DFT results

DFT (PBEsol) gives FrInO2 (#122) (under uniaxial strain of +2% in the [100] direction) a static k value of 14.

N12 gives Pt (Im-3m) an atomic volume of 15 Å³/atom. When Pt (Fm-3m) is measured, the volume is 15.09 Å³/atom (diffraction).

r2SCAN meta-GGA predicts that Ti3In (#123) has a ρλ perpendicular to the c-axis of 8.269 10⁻¹⁶ Ω m² and a ρλ product along [001] of 23.88 10⁻¹⁶ Ω m².

BLYP predicts that TaPd (P4/nmm) (+1.6% uniaxial strain along [100]) has an electronic DOS in a window of about ±0.2 eV centered on the Fermi energy of 0.703 states/eV per atom, a mean Fermi speed of 3.822 10⁵ m/s, an energy difference ΔE with respect to the unstrained lattice of 0.973 meV atom⁻¹ and a uniaxial tensile stress (negative in compression) of 0.963 GPa.

GFN1-xTB (tight binding) predicts that Ga2Al2As2PSb (#3) has a lowest optical phonon frequency at Γ (imaginary shown as negative) of 47.73 cm-1.

DFT (PBEsol) predicts that Na2AgCl3 (I4/mmm) has a static k value of 8.

DFT-LDA predicts that α-Ta2C has an electronic DOS in a window of about ±0.2 eV centered on the Fermi energy of 0.249 states/eV per atom.

DFT (PBEsol) predicts that BaTiO3 (#11) has an atomic volume of 17 Å³/atom. Measurements on BaTiO3 (R3m) find a volume of 12.84 Å³/atom (diffraction).

MACE-MPA-0 (machine-learned potential) predicts that Co2AgSn4 (#166) has a formation energy from the elements of 0.0 eV per atom.

sX-LDA gives Ga2SeTe2 (#9) (biaxial ε_∥ = -0.5%, (010) plane) a calculated VBM–CBM gap of 1.7 eV. In the lab, unstrained Ga2SeTe2 (defect zincblende, vacancies without long-range order, F-43m) shows a band gap of 1.27 eV (optical transmission and reflectance).

HSE06 hybrid DFT predicts that RbOsF6 (R-3m) (on the lattice of CsOsF6) has a lowest optical phonon frequency at Γ (imaginary shown as negative) of 20.07 cm-1.

DFT (PBEsol) predicts that ordered InP0.25As0.75 (#6) has an isotropic shear modulus μ (Hill approximation) of 26.66 GPa, an isotropic Young's modulus in the Voigt–Reuss–Hill (VRH) scheme of 69.30 GPa, a Poisson's ratio (Voigt–Reuss–Hill average) of 0.299, a Vickers hardness (empirical model) of 4.026 GPa, a polycrystalline longitudinal elastic wave velocity v_l of 4.155 km s⁻¹ and an isotropic aggregate V_S of 2.223 km s⁻¹.